First-principles data

americium hexaboride (AmB6) (Pm-3m, No. 221) by DFT (PBE) → V/N 10.1 Å³ per atom
RaThBr6 (P-31c, No. 163) by r2SCAN+rVV10 → V/N 40.5 Å³ per atom
HgSi2S5 (P-4) by DFT (PBE) → V/N 48.1 Å³ per atom
NaLiCoF4 (Cmcm, No. 63) by DFT (PBE) → V/N 12.3 Å³ per atom
rubidium cadmium chloride (RbCdCl3) (Pnma, No. 62) by r2SCAN+rVV10 → V/N 26.6 Å³ per atom; vs experimental value: volume = 26.90 Å³/atom (diffraction)
Zn3Al2Te6 (R3, No. 146) by HSEsol → V/N 29.5 Å³ per atom
N2IO6Br (P1, No. 1) by r2SCAN+D4 → V/N 18.2 Å³ per atom
TiSiS (P4/nmm, No. 129) by r2SCAN meta-GGA → V/N 14.9 Å³ per atom
lanthanum yttrium sulfide (LaYS3) (Cmcm, No. 63) by r2SCAN+rVV10 → V/N 24.3 Å³ per atom
LiSrAs (P6_3/mmc, No. 194) by DFT (PBE) → V/N 24.0 Å³ per atom; vs experimental value: LiSrAs (Pnma): volume = 23.13 Å³/atom (295 K, diffraction)
MgAu2O4 (I41/a) by r2SCAN+rVV10 → V/N 15.7 Å³ per atom
γ-tellurium dioxide (P2_12_12_1, No. 19) by r2SCAN meta-GGA → V/N 15.8 Å³ per atom; vs experimental value: volume = 15.23 Å³/atom (diffraction)
CsLiF2 (I-42d) by r2SCAN+rVV10 → V/N 16.9 Å³ per atom; vs experimental value: CsLiF2 (C2/c): volume = 17.88 Å³/atom (diffraction)
Cs2FeO2F (C222_1, No. 20) by DFT (PBE) → V/N 25.3 Å³ per atom
MnFe3 (P6_3/mmc, No. 194), ISPIN = 1 by DFT (PBE) → V/N 10.3 Å³ per atom
Cs2NaGaF6 (I-4, No. 82) by r2SCAN meta-GGA → V/N 18.4 Å³ per atom
MoO2Cl2·H2O (Pmn2_1, No. 31) by r2SCAN+rVV10 → V/N 15.0 Å³ per atom; vs experimental value: volume = 15.51 Å³/atom (diffraction)
RaNd2FeO5 (I4/mcm, No. 140) by r2SCAN meta-GGA → V/N 15.2 Å³ per atom
ThScSi (I4/mmm, No. 139) by r2SCAN meta-GGA → V/N 24.1 Å³ per atom
Ba2H2B2O5(OH)2 (C2) by r2SCAN+rVV10 → V/N 10.1 Å³ per atom
SrNi2GeP (P4/nmm) by r2SCAN meta-GGA → V/N 16.9 Å³ per atom
ZrCu2Si2 (I4/mmm) by r2SCAN+rVV10 → V/N 14.1 Å³ per atom
BaPb5 (P6/mmm, No. 191) by r2SCAN+rVV10 → V/N 32.5 Å³ per atom
Li8Hg3S7 (C2/m) by r2SCAN meta-GGA → V/N 19.1 Å³ per atom